First-principles data

rev-vdW-DF2 gives GeSi₄C₂ (space group R3m, No. 160) (under biaxial strain of +1% in the (0001) plane) an average DOS within approximately ±0.4 eV of the Fermi level of 0.159 states/eV per atom.
PBEsol predicts that orthorhombic Ni₂Si (under biaxial strain of -2.25% in the (100) plane) has an average DOS within approximately ±0.4 eV of the Fermi level of 0.377 states/eV per atom, an elastic strain energy of 11.03 meV per atom and a direction-averaged in-plane stress σ_ip (positive for tension) of -7.466 GPa.
optB88-vdW gives Sr₃Au₂Sn₃Pb (space group P1, No. 1) (P1 atomic arrangement with 50% mixed pairs) an average DOS within approximately ±0.4 eV of the Fermi level of 0.394 states/eV per atom.
rMS-RPBEl gives BaIn (space group Cmcm, No. 63) an average DOS within approximately ±0.4 eV of the Fermi level of 0.722 states/eV per atom.
PBEsol gives URuB4 (space group Cmmm) an average DOS within approximately ±0.4 eV of the Fermi level of 0.923 states/eV per atom.
r²SCAN gives HfCo6Ge6 (space group P6/mmm) (+0.8% biaxial strain in the (10-10) plane) an average DOS within approximately ±0.4 eV of the Fermi level of 0.584 states/eV per atom, an elastic strain energy of 2.157 meV per atom and a direction-averaged in-plane stress σ_ip (positive for tension) of 3.317 GPa.
PBEsol predicts that HfZrTa₄Mo₂C₆ (space group Pm, No. 6) (under biaxial strain of +0.75% in the (010) plane) has an average DOS within approximately ±0.4 eV of the Fermi level of 0.327 states/eV per atom, an elastic strain energy of 2.326 meV per atom and a direction-averaged in-plane stress σ_ip (positive for tension) of 4.128 GPa.
rVV10 predicts that Sn₅PbSe₈ (space group C2/m, No. 12) has an average DOS within approximately ±0.4 eV of the Fermi level of 0.508 states/eV per atom.
PBEsol gives NbMoW2Ru4Co8 (space group I4mm) an average DOS within approximately ±0.4 eV of the Fermi level of 0.895 states/eV per atom.
r²SCAN predicts that CrPd₂ (space group P2₁/m, No. 11) ((001) plane strained biaxially by +2.4%, remaining dimensions unchanged) has an average DOS within approximately ±0.4 eV of the Fermi level of 1.007 states/eV per atom and a maximum site-projected spin moment of 3.493 Bohr magnetons.
vdW-DF-cx gives SiSbTe₃ (space group P1, No. 1) an average DOS within approximately ±0.4 eV of the Fermi level of 0.371 states/eV per atom.
r²SCAN predicts that TaCo₆Ti₅ (space group Cmmm, No. 65) has an average DOS within approximately ±0.4 eV of the Fermi level of 0.681 states/eV per atom, a spin polarization around the Fermi energy of 68.40 % and a maximum site-projected spin moment of 1.421 Bohr magnetons.
LDA gives NbCu₂CoAl₂ (space group Pmma, No. 51) (+2% [010] uniaxial strain, lateral dimensions fixed) an average DOS within approximately ±0.4 eV of the Fermi level of 0.572 states/eV per atom, an elastic strain energy of 3.311 meV per atom and a tension-positive uniaxial stress of 4.137 GPa.
r²SCAN gives GaVS₄ (space group Pnc2, No. 30) an average DOS within approximately ±0.4 eV of the Fermi level of 0.388 states/eV per atom.
optB86b-vdW predicts that NpGa₃ (space group P4/mmm, No. 123) (uniaxial strain ε = +0.75% along [110]) (remark: not the ground state) has an average DOS within approximately ±0.4 eV of the Fermi level of 1.661 states/eV per atom and a maximum site-projected spin moment of 3.473 Bohr magnetons. As measured, unstrained NpGa3 (Pm-3m) has an ordered moment of 1.56 μB (polycrystal, for Np, 237Np Mössbauer hyperfine field).
r²SCAN gives FeZn6 (space group Fm-3m) (spins alternating (111) planes) an average DOS within approximately ±0.4 eV of the Fermi level of 0.359 states/eV per atom, a maximum site-projected spin moment of 2.306 Bohr magnetons and an E − E_FM (reference started ferromagnetic) of 54.83 meV per Fe atom.